Q: What does HSE give for the lutetium bismuth tin oxide Lu3BiSn4O14 (#166)?
A: The calculated band gap is 4.41 eV.

Task: estimate the HSE result for NaLiLu2F8 (Cmcm).
Answer: calculated band gap 9.54 eV

Task: estimate the HSE result for C13H11N3O (P-1).
Answer: calculated band gap 3.57 eV

Q: What does HSE give for LiAgSO4 (I-4)?
A: The calculated band gap is 4.68 eV.

Q: What does HSE give for C22H20Br2N4O6S2 (P-1)?
A: The calculated band gap is 3.27 eV.

In experiments on V2O3(OH)2 (C2/m), the optical gap is 1.2 eV (nanostructure, absorption onset from reflectance).
Q: What does HSE give for V2O3(OH)2 (#12)?
A: The calculated band gap is 2.30 eV.

Task: estimate the r²SCAN result for FeCu2Al4 (R-3m).
Answer: calculated band gap 0.00 eV

Task: estimate the r²SCAN result for KTbMo2O8 (Pbcn) (remark: 4f levels left out).
Answer: calculated band gap 3.96 eV

Q: What does HSE give for Y6AgS4 (Cmcm)?
A: The calculated band gap is 0.00 eV.

Q: What does r²SCAN give for the Y-Ag-Ga compound Y2AgGa3 (#69)?
A: The calculated band gap is 0.00 eV.

Q: What does HSE give for Ba3H5Br (Cmcm)?
A: The calculated band gap is 3.56 eV.

Task: estimate the HSE result for the potassium strontium manganese oxide KSrMnO4 (#19).
Answer: calculated band gap 3.42 eV

Task: estimate the HSE result for Mg2ScPaS6 (R3).
Answer: calculated band gap 3.04 eV

Q: What does HSE give for Sr2YPaP4 (P2/m)?
A: The calculated band gap is 0.77 eV.

Q: What does HSE give for the Cr-Fe compound CrFe3 (#65)?
A: The calculated band gap is 0.00 eV.

Task: estimate the HSE result for K7O2ICl2 (#139).
Answer: calculated band gap 2.13 eV

Task: estimate the r²SCAN result for the barium magnesium gallium germanide Ba2Mg3GaGe4 (#115).
Answer: calculated band gap 0.00 eV

Task: estimate the HSE result for the rubidium actinium plutonium sulfide Rb3AcPu2S6 (#12).
Answer: calculated band gap 2.26 eV

Task: estimate the r2SCAN+rVV10 result for the thallium silver telluride TlAgTe3 (#15).
Answer: calculated band gap 0.68 eV

Task: estimate the r²SCAN result for the In-Ga-Sn compound In4Ga5Sn (#129).
Answer: calculated band gap 0.00 eV

Q: What does HSE give for Cd2PoSe (#115)?
A: The calculated band gap is 0.52 eV.

Q: What does r²SCAN give for LiLaMo2O8 (I-4)?
A: The calculated band gap is 3.94 eV.

Task: estimate the HSE result for BeCdGe2P4 (#82).
Answer: calculated band gap 1.72 eV

Task: estimate the HSE result for C18H12Br2 (#14).
Answer: calculated band gap 2.11 eV

Task: estimate the HSE result for HgPoI (#12).
Answer: calculated band gap 0.75 eV

Task: estimate the r2SCAN+rVV10 result for Cs2NaNpCl6 (I4/m).
Answer: calculated band gap 1.85 eV

Task: estimate the HSE result for Sr3SiAs4 (#62).
Answer: calculated band gap 1.70 eV

Task: estimate the HSE result for YZr2F11 (Ibam).
Answer: calculated band gap 8.20 eV

Task: estimate the r2SCAN+U+rVV10 result for the potassium barium manganese chloride KBa2MnCl8 (#2).
Answer: calculated band gap 1.00 eV

Q: What does r2SCAN+U give for NaCr(CO3)(PO4) (#4)?
A: The calculated band gap is 0.72 eV.

Q: What does r2SCAN+rVV10 give for CaMgCdCl6 (P-31c)?
A: The calculated band gap is 5.03 eV.

Task: estimate the HSE result for Er-123 (Ba2ErCu3O7) (remark: 4f levels left out).
Answer: calculated band gap 0.00 eV